Calculated properties

According to HSE, CuAuSe2S2 [P21/m] has an ε∞ of 11.7, a refr. index of 3.43, a Δn of 1.079, an optical reflectivity at photon energies below Eg of 0.301 and a high-frequency polarizability α∞ of 23.5 Å³ per formula unit.

At the r2SCAN+U and HSE06 level, monoclinic BaNiS2O8 [C2/m, No. 12] shows an ε∞ of 2.64, an ε0 − ε∞ of 5.18, a refr. index of 1.62, a Δn of 0.042, an optical reflectivity at photon energies below Eg of 0.057 and a high-frequency polarizability α∞ of 13.8 Å³ per formula unit.

At the r²SCAN level, rhombohedral AlTa3P6O24 [R3, No. 146] shows an ε∞ of 2.99, an ε0 − ε∞ of 6.06, a refr. index of 1.73, a Δn of 0.030, an optical reflectivity at photon energies below Eg of 0.071 and a high-frequency polarizability α∞ of 44.7 Å³ per formula unit.

According to r2SCAN and r2SCAN+rVV10, Ag2WS4 [P-42m] has an ε∞ of 4.98, an ε0 − ε∞ of 0.36, a refr. index of 2.23, a Δn of 0.234, an optical reflectivity at photon energies below Eg of 0.145 and a high-frequency polarizability α∞ of 24.7 Å³ per formula unit.

According to HSE, BeCdGe2As4 [I-4] has an ε∞ of 11.8, a refr. index of 3.43, a Δn of 0.067, an optical reflectivity at photon energies below Eg of 0.301 and a high-frequency polarizability α∞ of 33.5 Å³ per formula unit.

At the r2SCAN and r2SCAN+rVV10 level, KSnSb [P63mc] shows an ε∞ of 9.82, an ε0 − ε∞ of 2.04, a refr. index of 3.13, a Δn of 0.801, an optical reflectivity at photon energies below Eg of 0.266 and a high-frequency polarizability α∞ of 19.2 Å³ per formula unit.

At the r²SCAN level, orthorhombic NbCu3Se2S2 [Cmm2, No. 35] shows an ε∞ of 6.56, an ε0 − ε∞ of 0.29, a refr. index of 2.56, a Δn of 0.036, an optical reflectivity at photon energies below Eg of 0.192 and a high-frequency polarizability α∞ of 26.8 Å³ per formula unit.

According to r²SCAN, orthorhombic Ba3CO3Cl4 [Pnma, No. 62] has an ε∞ of 2.98, an ε0 − ε∞ of 6.48, a refr. index of 1.73, a Δn of 0.045, an optical reflectivity at photon energies below Eg of 0.071 and a high-frequency polarizability α∞ of 23.8 Å³ per formula unit.

At the HSE level, orthorhombic CeSrO3 [Pnma, No. 62] shows an ε∞ of 4.27, a refr. index of 2.07, a Δn of 0.020, an optical reflectivity at photon energies below Eg of 0.121 and a high-frequency polarizability α∞ of 9.92 Å³ per formula unit.

According to HSE, gamma-Cu3SbS3 has an ε∞ of 7.77, a refr. index of 2.79, a Δn of 0.305, an optical reflectivity at photon energies below Eg of 0.223 and a high-frequency polarizability α∞ of 22.2 Å³ per formula unit.

As measured, BAs (F-43m) has a refractive index of 3.29 (at 657 nm, Fabry-Perot interference). According to HSE, wurtzite BAs [P63mc] has an ε∞ of 8.79, a refr. index of 2.96, a Δn of 0.092, an optical reflectivity at photon energies below Eg of 0.246 and a high-frequency polarizability α∞ of 4.71 Å³ per formula unit.

According to r²SCAN, Tl2Ti4O9 [C2/m] (remark: has imaginary modes) has an ε∞ of 5.23, an ε0 − ε∞ of 32.7, a refr. index of 2.29, a Δn of 0.127, an optical reflectivity at photon energies below Eg of 0.153 and a high-frequency polarizability α∞ of 29.3 Å³ per formula unit.

At the HSE level, rutile-type CaBr2 shows an ε∞ of 2.95, a refr. index of 1.72, a Δn of 0.021, an optical reflectivity at photon energies below Eg of 0.070 and a high-frequency polarizability α∞ of 9.30 Å³ per formula unit.

At the PBEsol+U level, mullite-type Fe4Bi2O9 shows an ε∞ of 6.42, an ε0 − ε∞ of 13.0, a refr. index of 2.53, a Δn of 0.115, an optical reflectivity at photon energies below Eg of 0.188 and a high-frequency polarizability α∞ of 31.3 Å³ per formula unit.

At the r2SCAN+U and HSE06 level, triclinic TiAlO3 [P1, No. 1] shows an ε∞ of 4.49, an ε0 − ε∞ of 9.43, a refr. index of 2.12, a Δn of 0.343, an optical reflectivity at photon energies below Eg of 0.129 and a high-frequency polarizability α∞ of 6.19 Å³ per formula unit.

According to r²SCAN, tetragonal CuDyOSe [P4/nmm, No. 129] has an ε∞ of 7.04, an ε0 − ε∞ of 11.3, a refr. index of 2.65, a Δn of 0.199, an optical reflectivity at photon energies below Eg of 0.205 and a high-frequency polarizability α∞ of 10.4 Å³ per formula unit.

At the HSE level, Rb2MnS2 [Ibam] shows an ε∞ of 3.55, a refr. index of 1.89, a Δn of 0.150, an optical reflectivity at photon energies below Eg of 0.094 and a high-frequency polarizability α∞ of 15.8 Å³ per formula unit.

At the HSE level, trigonal Nb2NiO6 [P321, No. 150] shows an ε∞ of 5.40, a refr. index of 2.32, a Δn of 0.155, an optical reflectivity at photon energies below Eg of 0.159 and a high-frequency polarizability α∞ of 14.1 Å³ per formula unit.

According to r²SCAN, rhombohedral Sc6TeO12 [R-3, No. 148] has an ε∞ of 4.34, an ε0 − ε∞ of 13.5, a refr. index of 2.08, a Δn of 0.039, an optical reflectivity at photon energies below Eg of 0.124 and a high-frequency polarizability α∞ of 27.2 Å³ per formula unit.

At the HSE level, orthorhombic SrBa3Te4 [Cmmm, No. 65] shows an ε∞ of 5.27, a refr. index of 2.30, a Δn of 0.002, an optical reflectivity at photon energies below Eg of 0.155 and a high-frequency polarizability α∞ of 46.7 Å³ per formula unit.

According to HSE, hexagonal CuGd3SiS7 [P6_3, No. 173] has an ε∞ of 6.50, a refr. index of 2.55, a Δn of 0.053, an optical reflectivity at photon energies below Eg of 0.191 and a high-frequency polarizability α∞ of 38.1 Å³ per formula unit.

According to PBEsol+U, low-temperature orthorhombic NiLa2O4 has an ε∞ of 5.34, an ε0 − ε∞ of 29.7, a refr. index of 2.31, a Δn of 0.105, an optical reflectivity at photon energies below Eg of 0.157 and a high-frequency polarizability α∞ of 13.3 Å³ per formula unit.

When GeO (amorphous) is measured, the refractive index is 1.78. According to HSE, orthorhombic GeO [P2_12_12_1, No. 19] has an ε∞ of 6.00, a refr. index of 2.45, a Δn of 0.304, an optical reflectivity at photon energies below Eg of 0.176 and a high-frequency polarizability α∞ of 4.60 Å³ per formula unit.

According to HSE, cubic Ca6Si2NF [Fm-3m, No. 225] has an ε∞ of 11.6, a refr. index of 3.40, a Δn of 0.000, an optical reflectivity at photon energies below Eg of 0.298 and a high-frequency polarizability α∞ of 40.2 Å³ per formula unit.